{"formula": "TiWAlC (titanium tungsten aluminum carbide)", "sg": "P-6m2", "case": "P-6m2 chemical order, 0% hetero-pairs", "xc": "LDA", "density [g/cm³]": 8.593, "mean distance to the nearest neighbour [Å]": 2.261, "lattice constant a [Å]": 2.999, "lattice constant c [Å]": 26.86}
{"formula": "B3Al2NP4", "sg": "Cm", "xc": "GGA-PBEsol", "density [g/cm³]": 2.426, "mean distance to the nearest neighbour [Å]": 1.856, "lattice constant a [Å]": 6.087, "lattice constant b [Å]": 3.506, "lattice constant c [Å]": 14.52, "β of the conventional cell [°]": 97.80}
{"formula": "Au1 Mo2 O8 Sb1", "sg": "P2", "xc": "GGA-PBEsol", "density [g/cm³]": 6.806, "mean distance to the nearest neighbour [Å]": 1.876, "lattice constant a [Å]": 5.050, "lattice constant b [Å]": 5.723, "lattice constant c [Å]": 5.390, "β of the conventional cell [°]": 90.16}
{"formula": "NaMoO3 (sodium molybdenum oxide)", "sg": "R-3c", "case": "initial symmetry R3c", "xc": "GGA-PBEsol", "density [g/cm³]": 4.852, "mean distance to the nearest neighbour [Å]": 2.058, "lattice constant a [Å]": 5.443, "lattice constant c [Å]": 13.36, "shortest distance from Mo to another atom [Å]": 1.933}
{"formula": "CaZnO2 (calcium zinc oxide)", "sg": "P-6m2", "xc": "GGA-PBE", "density [g/cm³]": 3.963, "mean distance to the nearest neighbour [Å]": 2.193, "lattice constant a [Å]": 3.799, "lattice constant c [Å]": 4.609, "mean distance from the Ca site to its 5 nearest neighbours [Å]": 2.238}
{"formula": "Re2S2SeTe", "sg": "P3m1", "xc": "PBE+D3(BJ)", "density [g/cm³]": 9.218, "mean distance to the nearest neighbour [Å]": 2.487, "lattice constant a [Å]": 3.268, "lattice constant c [Å]": 12.53, "mean distance from the Re site to its 6 nearest neighbours [Å]": 2.511}
{"formula": "LiBiCl4 (lithium bismuth chloride)", "sg": "C2/m", "xc": "PBE+D3(BJ)", "density [g/cm³]": 3.883, "mean distance to the nearest neighbour [Å]": 2.628, "lattice constant a [Å]": 11.92, "lattice constant b [Å]": 3.925, "lattice constant c [Å]": 6.635, "β of the conventional cell [°]": 99.76}
{"formula": "CrO2 (chromium oxide)", "sg": "P42nm", "xc": "GGA-PBE", "remark": "not the ground state", "density [g/cm³]": 4.855, "mean distance to the nearest neighbour [Å]": 1.884, "lattice constant a [Å]": 4.466, "lattice constant c [Å]": 2.880, "mean distance from the Cr site to its 6 nearest neighbours [Å]": 1.910, "measured": "CrO2 (P42/mnm): density 4.9 g/cm³"}
{"formula": "Al1 As2 In5 N4", "sg": "Cm", "xc": "GGA-PBEsol", "density [g/cm³]": 6.136, "mean distance to the nearest neighbour [Å]": 2.146, "lattice constant a [Å]": 6.413, "lattice constant b [Å]": 11.23, "lattice constant c [Å]": 6.443, "β of the conventional cell [°]": 109.8}
{"formula": "Al3GaO6 (aluminum gallium oxide)", "sg": "R32", "xc": "GGA-PBEsol", "density [g/cm³]": 4.619, "mean distance to the nearest neighbour [Å]": 1.871, "lattice constant a [Å]": 4.835, "lattice constant c [Å]": 26.28}
{"formula": "Ni-Li-Ga compound Ni5Li4Ga", "sg": "P4/m", "xc": "GGA-PBE", "density [g/cm³]": 5.699, "mean distance to the nearest neighbour [Å]": 2.447, "lattice constant a [Å]": 6.200, "lattice constant c [Å]": 2.963, "mean distance from the Li site to its 14 nearest neighbours [Å]": 2.619}
{"formula": "NbAs", "sg": "P63mc", "xc": "GGA-PBE", "density [g/cm³]": 6.662, "mean distance to the nearest neighbour [Å]": 2.530, "lattice constant a [Å]": 3.400, "lattice constant c [Å]": 8.360, "mean distance from the As site to its 4 nearest neighbours [Å]": 2.556, "measured": "NbAs (tetragonal, I41md): density 7.93 g/cm³"}
{"formula": "TiZrO4", "sg": "Cmmm", "xc": "GGA-PBEsol", "density [g/cm³]": 4.873, "mean distance to the nearest neighbour [Å]": 1.986, "lattice constant a [Å]": 6.641, "lattice constant b [Å]": 6.707, "lattice constant c [Å]": 3.108, "mean distance from the Ti site to its 6 nearest neighbours [Å]": 1.980, "measured": "TiZrO4 (orthorhombic, Pbcn): density 5.15 g/cm³ (theoretical density from unit cell)"}
{"formula": "As4 Br1 K1 O6", "sg": "P6/mmm", "xc": "GGA-PBE", "density [g/cm³]": 3.701, "mean distance to the nearest neighbour [Å]": 2.103, "lattice constant a [Å]": 5.350, "lattice constant c [Å]": 9.314, "mean distance from the Br site to its 24 nearest neighbours [Å]": 3.792, "measured": "a = 5.26, c = 8.97 Å (diffraction)"}
{"formula": "GaIn3N4", "sg": "Pmm2", "xc": "GGA-PBE", "density [g/cm³]": 6.765, "mean distance to the nearest neighbour [Å]": 2.086, "lattice constant a [Å]": 3.669, "lattice constant b [Å]": 4.920, "lattice constant c [Å]": 6.394, "mean distance from the In site to its first shell of neighbours [Å]": 2.210}
{"formula": "L21 CrFe2Al", "xc": "GGA-PBEsol", "remark": "doubtful", "density [g/cm³]": 7.225, "mean distance to the nearest neighbour [Å]": 2.423, "lattice constant a [Å]": 5.596, "mean distance from the Cr site to its 8 nearest neighbours [Å]": 2.423, "measured": "a = 5.784 Å (powder, synchrotron XRD)"}